Calculated properties

| compound | space group | system | observed | theory | remark | result |
|---|---|---|---|---|---|---|
| Si2CGe | #156 | - | - | GFN1-xTB (tight binding) | - | mean atomic volume 16.6 A^3/atom |
| RuVO4 | Cmmm | - | - | BLYP | - | E_f -1.85 eV atom⁻¹ |
| MoV2O8 | - | 2D form, +1% uniaxial strain along the shortest lattice vector, other dimensions fixed | - | MACE-MPA-0 (machine-learned potential) | - | total energy per atom referenced to zero strain 0.932 meV/atom; 2D uniaxial stress σ (positive in tension) 0.966 N/m |
| C | Fd-3m | -1% uniaxial strain along [001] | unstrained C (Fd-3m): volume = 5.67 Å³/atom (diffraction) | DFT (LDA) | - | mean atomic volume 5.5 A^3/atom |
| KNaTa2O6 | P4/mmm | - | - | SevenNet-l3i5 (machine-learned potential) | - | E_f -2.65 eV atom⁻¹ |
| ZrMo3S8 | #187 | - | - | GFN1-xTB (tight binding) | doubtful: it relaxed to a cell whose proportions differ from the given one's by over 8% | lowest ω_opt(Γ) (< 0 if imaginary) 14.47 1/cm |
| ZrAl2SrO6 | #155 | in the BaAl2ZrO6 lattice | - | B3LYP | - | computed electronic band gap 5.29 eV |
| Sb2Te3 | - | 2D form | - | PBE+D4 | - | computed electronic band gap 0.77 eV |
| wurtzite AlSb | - | +1% biaxial strain parallel to (0001), zero out-of-plane strain | - | SevenNet-l3i5 (machine-learned potential) | - | total energy per atom referenced to zero strain 2.004 meV/atom; ⟨σ_∥⟩ (tension positive) 1.043 GPa |
| IrMoTi2 | #225 | - | - | PET-OMAD-S (machine-learned potential) | - | lowest ω_opt(Γ) (< 0 if imaginary) 181.9 1/cm |
| GeSi3O8 | C2/m | -0.5% biaxial strain in the (100) plane | - | SCAN | - | computed electronic band gap 4.70 eV |
| Ga5BAs6 | #156 | - | - | rev-vdW-DF2 | - | mean atomic volume 21.8 A^3/atom |